Calculated properties

hexagonal Ru6BSi2 in #189 was studied in HSEsol, where its cell volume per atom equals 11.9 Å³/atom.
Within DFT (r2SCAN), full-Heusler ZrNi2Sn is found to have a cell volume per atom of 15.4 Å³/atom. Measurements on ZrNi2Sn (Fm-3m) find a volume of 15.45 Å³/atom (diffraction).
cubic Mn4FeRu3Ni4Ga4 in #215 was studied in MACE-MPA-0 (machine-learned potential), where its cell volume per atom equals 12.9 Å³/atom.
tetragonal Cu4AgAl5 in #123 (-1.2% [110] uniaxial strain) was studied in PET-OMAD-S (machine-learned potential), where its cell volume per atom equals 13.6 Å³/atom.
Within DFT-PBEsol, cubic TiMnFe4 in #216 is found to have a cell volume per atom of 11.9 Å³/atom.
rutile VO2 in P42/mnm (+1.2% uniaxial strain along [110]) was studied in DFT (r2SCAN), where its cell volume per atom equals 9.8 Å³/atom. In the lab, unstrained VO2 (P42/mnm) shows a volume of 9.77 Å³/atom (diffraction).
Within WC, cubic SiC2N4 in #224 is found to have a cell volume per atom of 21.8 Å³/atom.
Within hybrid DFT (HSE06), monoclinic Ru7Si2O12 in #15 is found to have a cell volume per atom of 10.4 Å³/atom.
V15Fe in Cmmm was studied in DFT (r2SCAN), where its cell volume per atom equals 13.0 Å³/atom.
Within hybrid DFT (HSE06), rhombohedral CsRb2Ag3As2 in #166 is found to have a cell volume per atom of 31.8 Å³/atom.
Within rev-vdW-DF2, Zr3S2Se2Te2 in P-3m1 (P-3m1 order with 0% unlike pairs) is found to have a cell volume per atom of 25.9 Å³/atom.
Within SOGGA11, cubic KSrHfNbO6 in #216 is found to have a cell volume per atom of 13.8 Å³/atom.
Within mBEEF, rhombohedral KLiHgAs in #160 is found to have a cell volume per atom of 26.8 Å³/atom.
Within r2SCAN+D3(BJ), Co2S in Cmcm is found to have a cell volume per atom of 13.5 Å³/atom.
Within SevenNet-l3i5 (machine-learned potential), orthorhombic Na2UF6 in #71 is found to have a cell volume per atom of 14.6 Å³/atom. In experiments on Na2UF6 (P3), the volume is 13.01 Å³/atom (diffraction).
Within hybrid DFT (HSE06), SiN2 in Pa-3 (+1.2% uniaxial strain along [001]) is found to have a cell volume per atom of 7.3 Å³/atom.
hexagonal Lu3NiGa2In3 in #189 was studied in DFT-PBEsol, where its cell volume per atom equals 20.0 Å³/atom.
tetragonal V5MnOs4 in #123 was studied in DFT (r2SCAN), where its cell volume per atom equals 13.2 Å³/atom.
orthorhombic BaSrZr2O6 in #51 (Pmma-type order, 67% pairs of dissimilar atoms) was studied in DFT-PBEsol, where its cell volume per atom equals 14.2 Å³/atom.
tetragonal Sc4HfNi5 in #123 was studied in SG4, where its cell volume per atom equals 15.5 Å³/atom.
Within DFT-PBEsol, Sn2Cd3Hg3Se2Te6 in P1 is found to have a cell volume per atom of 31.5 Å³/atom.
Within rVV10, C3H5ClN2Se in P21/c is found to have a cell volume per atom of 12.8 Å³/atom.
tetragonal Hf3Ga2 in #127 was studied in SevenNet-l3i5 (machine-learned potential), where its cell volume per atom equals 19.4 Å³/atom.
Within SCAN+rVV10, tetragonal YAg2Pb2 in #139 is found to have a cell volume per atom of 24.5 Å³/atom.
LaB6 in Pm-3m was studied in DFT-PBEsol, where its cell volume per atom equals 10.1 Å³/atom. In the lab, it shows a volume of 10.26 Å³/atom (diffraction).
tetragonal Nb4CrOsB4 in #83 was studied in DFT (r2SCAN), where its cell volume per atom equals 11.6 Å³/atom.
Within DFT-PBEsol, tetragonal Cs2RhI5 in #123 is found to have a cell volume per atom of 42.9 Å³/atom.
monoclinic Sc8Pt4Cu2ZnCd in #10 (under biaxial strain of -2.4% in the (001) plane) was studied in SevenNet-l3i5 (machine-learned potential), where its cell volume per atom equals 17.9 Å³/atom.
Within r2SCAN+D3(BJ), monoclinic CH5NO2 in #7 (under 1 GPa) is found to have a cell volume per atom of 8.0 Å³/atom.
orthorhombic Nb11W in #71 (+0.75% [010] uniaxial strain) was studied in DFT (r2SCAN), where its cell volume per atom equals 17.8 Å³/atom.
Within DFT-PBEsol, rhombohedral Y3ScO6 in #148 (under biaxial strain of +1.5% in the (10-10) plane) is found to have a cell volume per atom of 14.1 Å³/atom.
Within SevenNet-l3i5+D3(BJ) (machine-learned potential), triclinic C26H8Br2F14N2O4 in #2 (under 1 GPa) is found to have a cell volume per atom of 10.8 Å³/atom. When C26H8Br2F14N2O4 (P-1) at ambient pressure is measured, the volume is 11.57 Å³/atom (100 K, diffraction).